DFT results

Q: What does hybrid DFT (HSE06) give for a (100) film of SrPd2Si2 (about 8 Å thick, with Cu for the outermost Pd)?
A: The density of states N(E) averaged over approximately EF ± 0.2 eV is 0.445 states/eV per atom.

Task: estimate the DFT (r2SCAN) result for a thin film exposing the (001) face of HfVO4 (~10 Å slab cut parallel to {110} of the tetragonal parent structure, with S occupying the outermost O sites) (remark: doubtful: the k-mesh, or the interpolation on it, may be too coarse).
Answer: net spin moment 0.23 μB per atom

Task: estimate the r²SCAN+rVV10 result for monoclinic Sn3Cl8 (P2_1/c, #14).
Answer: length of lattice vector a 7.007 Å, lattice parameter b 6.499 Å, c-axis lattice parameter 14.02 Å, calculated density 3.577 g/cm^3, mean NN distance 2.499 Å and conventional unit-cell parameter β 111.5 degrees

Task: estimate the hybrid DFT (HSE06) result for O substituting for S (3-fold site) in K2SrZn2S4 (C2/m) (1 in 24).
Answer: computed widest gap in the density of states around EF 3.051 eV and computed ε(lowest unoccupied) − ε(highest occupied) 3.051 eV

Task: estimate the r²SCAN+rVV10 result for triclinic MnI4 (P-1, #2) (remark: doubtful: the moment doesn't fit the electron count, so bands are partly filled on this k-mesh).
Answer: maximum spin magnetic moment on a single atom 3.775 μ_B

Task: estimate the r²SCAN+SOC result for monoclinic PdAu2Sn2Sb2 (110) (C2/m, #12) (11.9 Å slab).
Answer: density of states N(E) averaged over approximately EF ± 0.2 eV 0.355 states/eV per atom

Q: What does hybrid DFT (HSE06) give for orthorhombic CsRbPdSe2 (010) (Imm2, #44) (15.2 Å slab)?
A: The mean NN distance is 2.862 Å, the slab thickness d between the centres of the outermost atoms is 14.43 Å and the smallest interatomic separation is 2.502 Å.

Q: What does DFT (PBEsol) give for tetragonal Ti4NbGe3 (101) (I4/mcm, #140) (9.0 Å slab)?
A: The electron work function is 3.87 eV.

Task: estimate the PBEsol+DMFT result for rhombohedral IrPdPtAgO6 (R3, #146).
Answer: maximum long-time d-shell magnetic moment in the paramagnetic phase 0.393 μ_B, max. d-shell μ_inst 1.186 μ_B and quasiparticle mass renormalization 1.178

Q: What does hybrid DFT (HSE06) give for a neutral Pd(Ta) center in cubic TaPdCu4 (F-43m, #216) (24 atoms per supercell)?
A: The density of states N(E) averaged over approximately EF ± 0.4 eV is 0.319 states/eV per atom.

Task: estimate the hybrid DFT (HSE06) result for a neutral V(Pt) center in tetragonal CaPt2O4 (P4_2/mmc, #131) (28 atoms per supercell).
Answer: density of states N(E) averaged over approximately EF ± 0.4 eV 0.349 states/eV per atom

Q: What does hybrid DFT (HSE06) give for cubic Ba2CrNbO6 (Fm-3m, #225) (remark: not the ground state)?
A: The volume is 12.9 Å³/atom.

Task: estimate the hybrid DFT (HSE06) result for Mn substituting for Mo in α-MoO3 (Pnma) (12.5% Mn).
Answer: computed widest gap in the density of states around EF 1.816 eV, computed ε(lowest unoccupied) − ε(highest occupied) 1.816 eV, total spin magnetic moment of the cell 1 μ_B and maximum spin magnetic moment on a single atom 1.172 μ_B
Measurements on undoped MoO3 (orthorhombic, Pnma) find a band gap of 3.03 eV (powder, UV-vis diffuse reflectance).

Q: What does r²SCAN+SOC give for cubic YScPt2 (Fm-3m, #225)?
A: The heat of formation is -1.23 eV atom⁻¹.

Q: What does mBEEF give for a neutral H(i) center in tetragonal La2Ir4ZnGe3 (P-4m2, #115) (30 atoms per supercell)?
A: The density of states N(E) averaged over approximately EF ± 0.4 eV is 0.499 states/eV per atom.

Q: What does PET-OMat-S (machine-learned potential) give for the (100) surface of TaRhNiZn (I-4m2) (3.9 Å film)?
A: The surface energy per unit area is 1.98 J/m^2.

Task: estimate the DFT (r2SCAN) result for tetragonal BaAu2InBi (I-4m2, #119).
Answer: computed bandgap energy 0.00 eV

Task: estimate the r²SCAN+D3(BJ)+SOC result for a neutral V(P) center (site 1 of 2) in monoclinic Ga3Al2P3Sb2 (Cm, #8) (30-atom cell, μi = μi(pure element)) (remark: doubtful: it includes the strain energy of another functional's geometry).
Answer: formation energy E_f 3.97 eV

Q: What does HSE12s+SOC give for tetragonal ZrIrSb (P-42m, #111)?
A: The density of states N(E) averaged over approximately EF ± 0.4 eV is 0.137 states/eV per atom.

Task: estimate the hybrid DFT (HSE06) result for tetragonal TaAu (101) (P4/mmm, #123) (11.8 Å slab).
Answer: density of states N(E) averaged over approximately EF ± 0.2 eV 0.536 states/eV per atom

Task: estimate the MACE-MPA-0+D3(BJ) (machine-learned potential) result for a Ge(Mg) center in cubic MgO2 (Pa-3, #205) (1 out of 16).
Answer: ΔE_sub 1.33 eV

Task: estimate the DFT (r2SCAN) result for orthorhombic NbC (Amm2, #38).
Answer: compression modulus 279 GPa
Experiment gives NbC (NaCl type, Fm-3m) a bulk modulus of 311 GPa.

Q: What does PET-OMat-S+D3(BJ) (machine-learned potential) give for monoclinic In2Al2BAs5 (Cm, #8)?
A: The transverse acoustic velocity vT in polycrystalline form is 2.670 km/s and the Debye temperature from elastic constants is 313.3 K.

Task: estimate the DFT (PBEsol) result for orthorhombic Pd11PtAl4 (Amm2, #38).
Answer: mean bond length at the Pd site for 12-fold coordination 2.741 Å

Task: estimate the DFT (PBEsol) result for tetragonal CdSnF6 (P4/mmm, #123).
Answer: computed bandgap energy 0.00 eV

Task: estimate the B3PW91 result for a Mo(W) center (next to 6 Te) in trigonal ordered WS0.5Te1.5 (P-3m1, #164) (1 out of 12) (remark: doubtful).
Answer: computed widest gap in the density of states around EF 0.996 eV and computed ε(lowest unoccupied) − ε(highest occupied) 0.996 eV

Task: estimate the DFT (PBEsol) result for rhombohedral Rh4Ni (10-11) (R-3m, #166) (9.2 Å slab).
Answer: density of states N(E) averaged over approximately EF ± 0.2 eV 1.665 states/eV per atom, electron spin polarization in an energy window around EF -9.19 % and maximum spin magnetic moment on a single atom 0.577 μ_B

Task: estimate the vdW-DF-cx result for the (11-20) surface of B2PSb (R3m) (8.6 Å film) (remark: doubtful: it includes the strain energy of another functional's geometry).
Answer: surface energy per unit area 1.40 J/m^2

Q: What does rSCAN give for orthorhombic CrAs2 (Cmc2_1, #36)?
A: The computed bandgap energy is 0.00 eV.

Task: estimate the hybrid DFT (HSE06) result for orthorhombic Co2WGe2 (Fmmm, #69).
Answer: volume 13.1 Å³/atom

Task: estimate the DFT (r2SCAN) result for monoclinic Cs2SrGe2Se4 (C2/m, #12).
Answer: heat of formation -1.15 eV atom⁻¹

Q: What does DFT (r2SCAN) give for a neutral Ga(P) center (site 3 of 3) in monoclinic Ga6P5Sb (Cm, #8) (36 atoms per supercell)?
A: The computed ε(lowest unoccupied) − ε(highest occupied) is 0.000 eV.